First-principles data

## tetragonal platinum telluride (Pt3Te2) [I4/mmm]
PET-OMat-S (machine-learned potential) results
remark: doubtful: it includes the strain energy of another functional's geometry
heat of formation: -0.1 eV/atom

## hexagonal intermetallic NiPt [P-6m2]
vdW-DF-cx results
remark: doubtful: it includes the strain energy of another functional's geometry
heat of formation: 0.0 eV/atom
lab value: NiPt (P4/mmm): formation enthalpy -19 kJ/mol (298 K, calorimetry)

## ZrSnSe4 [C2/m]
PET-OMAD-S (machine-learned potential) results
remark: doubtful: it includes the strain energy of another functional's geometry
heat of formation: -0.8 eV/atom

## rhombohedral BiSbSe2Te [R3m]
TPSS results
remark: doubtful: it includes the strain energy of another functional's geometry
heat of formation: -0.3 eV/atom